tetragonal Al2FeMn (1 1 0) (space group P4/mmm), 4.0 Å film / GGA-PBEsol / work function 4.61 eV
Zr4CN3 (space group C2/m), (010) surface, 8.0 Å film / GGA-PBE / work function 3.43 eV
rutile VO2 (space group P42/mnm), (100) surface, 9.2 Å film / vdW-DF-cx / work function 5.75 eV [experiment: VO2 (P21/c): work function 4.81 eV]
germanium dioxide (GeO2), thin (001)-oriented layer, about 9 Å thick, with Te for the outermost O / r²SCAN / work function 5.92 eV
cubic tantalum carbide (1 1 0), 9.5 Å film / revPBE / work function 3.83 eV [experiment: TaC (Fm-3m): work function 3.8 eV]
3R-niobium diselenide (space group R3m), nanosheet, 1 layer / LDA / work function 5.78 eV [experiment: NbSe2 (P63/mmc): work function 5.9 eV]
cubic ZnLi (0 0 1) (space group Fd-3m), 4.5 Å film / LDA / work function 3.46 eV
FeCo, thin (100)-oriented layer, about 8 Å thick / GGA-PBE / work function 4.04 eV